{"formula": "Sc₂GeTe₄", "sg": "No. 12", "xc": "HSE", "calculated band gap [eV]": 0.79}
{"formula": "beta-PbO", "xc": "DD-RSH-CAM", "calculated band gap [eV]": 3.26, "measured": "band gap = 2.7 eV (β-PbO massicot, orthorhombic)"}
{"formula": "FeIrNiGa", "sg": "F-43m", "xc": "HSE12s", "calculated band gap [eV]": 0.00}
{"formula": "MgZnGeO4", "sg": "Cm", "xc": "HSE", "calculated band gap [eV]": 3.82}
{"formula": "Nb3CrN3", "sg": "Immm", "xc": "WC", "calculated band gap [eV]": 0.00}
{"formula": "InHfZr₄N₄", "sg": "No. 8", "xc": "GGA-PBEsol", "calculated band gap [eV]": 0.00}
{"formula": "GeNS₃", "sg": "No. 148", "case": "at the lattice parameters of SnNS₃", "xc": "rev-vdW-DF2", "calculated band gap [eV]": 0.00}
{"formula": "ordered NiWSi₁.₅Ge₀.₅", "sg": "No. 99", "xc": "N12-SX", "calculated band gap [eV]": 0.00}
{"formula": "SrPdCu4", "sg": "P-6m2", "case": "+0.75% biaxial strain in the (0001) plane", "xc": "HSE", "calculated band gap [eV]": 0.00}
{"formula": "NpCr₂Ge₂", "sg": "No. 139", "xc": "r2SCAN+SOC", "calculated band gap [eV]": 0.00}
{"formula": "CoNi", "sg": "No. 51", "case": "under 20 GPa", "xc": "HSE", "calculated band gap [eV]": 0.00}
{"formula": "ReSTe", "sg": "No. 216", "xc": "HSE", "calculated band gap [eV]": 0.57}
{"formula": "TaW4", "sg": "I4/m", "xc": "HSE", "calculated band gap [eV]": 0.00}
{"formula": "cubic AgTaO₃", "case": "at the lattice parameters of KTaO₃", "xc": "GGA-PBEsol", "calculated band gap [eV]": 1.58}
{"formula": "alpha-Sr₂VO₄", "sg": "No. 139", "xc": "PBEsol+SOC", "calculated band gap [eV]": 0.00, "measured": "Sr2VO4 (I4/mmm): band gap = 0.2 eV (film, optical conductivity)"}
{"formula": "KLa₂MnO₅", "sg": "No. 71", "case": "uud spin arrangement", "xc": "AM05", "calculated band gap [eV]": 0.00}
{"formula": "LaInAl₂O₆", "sg": "No. 155", "xc": "GW (G₀W₀@PBE)", "calculated band gap [eV]": 3.33}
{"formula": "SrGa₂P₂", "sg": "No. 194", "xc": "r2SCAN+D3(BJ)", "calculated band gap [eV]": 0.39}
{"formula": "CoNiGe₂Si₂", "sg": "No. 160", "case": "biaxial ε∥ = +3%, (0001) plane", "xc": "HSE", "calculated band gap [eV]": 0.00}
{"formula": "Rh₄CoAl₅", "sg": "No. 123", "xc": "PBEsol+DMFT", "calculated band gap [eV]": 0.00}
{"formula": "LiBi₄Nb₃O₁₄", "sg": "No. 15", "xc": "HSE", "calculated band gap [eV]": 4.10, "measured": "band gap = 3.0 eV"}
{"formula": "Si4Ge7C5", "sg": "Pm", "xc": "SOGGA", "calculated band gap [eV]": 0.00}
{"formula": "ordered AgAl₀.₅Ga₀.₅O₂", "sg": "No. 10", "case": "at the lattice parameters of Ag₂ScAlO₄", "xc": "HSE", "calculated band gap [eV]": 2.29}
{"formula": "BaMgIn₃", "sg": "No. 119", "case": "uniaxial [100] strain of +1.5%, laterally clamped", "xc": "BEEF-vdW", "calculated band gap [eV]": 0.00}